Benchmark for Ca4LaO(BO3)3 (Cm)

Static dielectric constant: calculated: r2SCAN 11.4 | experiment: 9.87 (along a, free permittivity ε11); 14.3 (along b, free permittivity ε22)
Volume: calculated: PBE 13.23 Å³/atom; r2SCAN0 12.79 Å³/atom; RPBE 13.73 Å³/atom; r2SCAN+rVV10 12.78 Å³/atom; MS2 12.88 Å³/atom; rev-vdW-DF2 12.91 Å³/atom; PBEsol 12.73 Å³/atom; r2SCAN 12.92 Å³/atom; PBE0 12.96 Å³/atom; HSE06 12.97 Å³/atom; r2SCAN+D4 12.82 Å³/atom; revTPSS 13 Å³/atom; LDA 12.28 Å³/atom; r2SCANh 12.87 Å³/atom | experiment: 13.01 Å³/atom (diffraction)